Computed values

[HSE06 hybrid DFT] Ta4Ru5Zn [P4/mmm], (110) surface, 6.7 Å film (remark: doubtful): DOS within ~0.2 eV of E_F = 0.541 states/eV per atom
[HSE06 hybrid DFT] Mg2LaSnGe, (100) slab, t ≈ 9 Å, outermost Mg atoms replaced with Cd (remark: doubtful): DOS within ~0.2 eV of E_F = 0.330 states/eV per atom
[HSE06 hybrid DFT] BaSi (barium monosilicide) [Pnma]: DOS within ~0.2 eV of E_F = 0.135 states/eV per atom
[r2SCAN+SOC] MgZr [P4/nmm]: DOS within ~0.2 eV of E_F = 0.692 states/eV per atom, average Fermi velocity = 3.757 10⁵ m/s
[r2SCAN meta-GGA] TiTaZnC, (11-20) slab, thickness t ≈ 9 Å (ordered-cell indices): DOS within ~0.2 eV of E_F = 0.539 states/eV per atom
[DFT (PBEsol)] CePd2Si2(100) surface [I4/mmm], 8.3 Å thick layer (remark: doubtful): DOS within ~0.2 eV of E_F = 1.850 states/eV per atom
[r2SCAN+D3(BJ)] Sc2ZrN3(001) surface [Immm], 14.3 Å thick layer: DOS within ~0.2 eV of E_F = 0.276 states/eV per atom
[DFT (PBEsol)] AuCuSi(110) surface [F-43m], 10.1 Å thick layer (remark: doubtful): DOS within ~0.2 eV of E_F = 0.397 states/eV per atom
[r2SCAN+SOC] Rh3Zn2Sb(11-20) surface [P-3m1], 8.7 Å thick layer: DOS within ~0.2 eV of E_F = 0.450 states/eV per atom
[r2SCAN meta-GGA] Ag4Zn5 [I4/mmm]: DOS within ~0.2 eV of E_F = 0.234 states/eV per atom
[DFT-LDA] TlSe-type InGaSe2 [I4/mcm]: DOS within ~0.2 eV of E_F = 0.102 states/eV per atom
[vdW-DF-C09] Cu3Si2 [R-3m], (10-11) surface, 4.6 Å film (remark: doubtful): DOS within ~0.2 eV of E_F = 0.305 states/eV per atom
[DFT (PBEsol)] TiNiAg(110) surface [I4mm], 11.2 Å thick layer: DOS within ~0.2 eV of E_F = 0.630 states/eV per atom
[r2SCAN meta-GGA] FeCoPd4 [P4/mmm], (101) surface, 10.5 Å film: DOS within ~0.2 eV of E_F = 0.674 states/eV per atom, spin polarization near E_F = -62.84 %, maximum local spin moment = 3.342 μB
[r2SCAN+SOC] Pt5Zn2Al(100) surface [Pbam], 5.4 Å thick layer (remark: doubtful): DOS within ~0.2 eV of E_F = 0.481 states/eV per atom
[DFT (PBEsol)] Cu6Zn [R-3]: DOS within ~0.2 eV of E_F = 0.276 states/eV per atom, Hill shear modulus = 57.04 GPa, Hill Young's modulus E_H = 152.9 GPa, elastic tensor component C11 = 259.9 GPa, elastic tensor component C12 = 119.7 GPa, elastic tensor component C13 = 99.76 GPa
[r2SCAN meta-GGA] Zr5Ru(100) surface [C2/m], 20.5 Å thick layer: DOS within ~0.2 eV of E_F = 1.162 states/eV per atom
[r2SCAN meta-GGA] CaIrP [I41md], (110) surface, 11.7 Å film: DOS within ~0.2 eV of E_F = 0.326 states/eV per atom
[r2SCAN meta-GGA] Sr4Mg3(101) surface [I4/mmm], 8.1 Å thick layer: DOS within ~0.2 eV of E_F = 0.966 states/eV per atom
[LDA (VWN)] Ta2Nb(10-10) surface [P-3m1], 16.1 Å thick layer: DOS within ~0.2 eV of E_F = 1.420 states/eV per atom
[HSE06 hybrid DFT] AuSn4, (010) film, about 12 Å thick (remark: doubtful): DOS within ~0.2 eV of E_F = 0.422 states/eV per atom
[DFT (PBEsol)] BaPtZn(11-20) surface [P63/mmc], 4.4 Å thick layer (remark: doubtful): DOS within ~0.2 eV of E_F = 0.569 states/eV per atom
[HSE06 hybrid DFT] TiPtGa(11-20) surface [P63/mmc], 8.7 Å thick layer: DOS within ~0.2 eV of E_F = 0.415 states/eV per atom
[HSE06 hybrid DFT] NiAu(001) surface [P4/nmm], 13.9 Å thick layer: DOS within ~0.2 eV of E_F = 0.244 states/eV per atom, spin polarization near E_F = -13.33 %, maximum local spin moment = 0.864 μB
[PBEsol+SOC] CsCl-type MgTb: DOS within ~0.2 eV of E_F = 4.444 states/eV per atom, maximum local spin moment = 5.713 μB, magnitude of the largest atomic orbital magnetic moment = 1.805 μB [measured: ordered moment 7.34 μB (for Tb, 4.2 K, neutron diffraction)]
[r2SCAN+D3(BJ)] V2CrS6 [C2/m], two-dimensional structure, 1 ML: DOS within ~0.2 eV of E_F = 0.440 states/eV per atom, spin polarization near E_F = 85.52 %, maximum local spin moment = 2.595 μB
[DFT-LDA] ScPt2In, (110) slab, t ≈ 9 Å, outermost In atoms replaced with Ga: DOS within ~0.2 eV of E_F = 0.431 states/eV per atom
[DFT-LDA] GaBi2(100) surface [I4/mmm], 9.3 Å thick layer: DOS within ~0.2 eV of E_F = 0.487 states/eV per atom
[DFT (PBEsol)] Co2Al5 [R-3m]: DOS within ~0.2 eV of E_F = 0.579 states/eV per atom, spin polarization near E_F = -14.13 %, maximum local spin moment = 0.567 μB
[rev-vdW-DF2] MgLaPd(10-10) surface [P-62m], 19.8 Å thick layer: DOS within ~0.2 eV of E_F = 0.805 states/eV per atom
[r2SCAN+SOC] V5RhPt4 [P4/mmm]: DOS within ~0.2 eV of E_F = 0.719 states/eV per atom
[DFT (PBEsol)] Co3PdNi2(110) surface [P4/mmm], 5.3 Å thick layer: DOS within ~0.2 eV of E_F = 1.602 states/eV per atom, spin polarization near E_F = -78.92 %, maximum local spin moment = 2.007 μB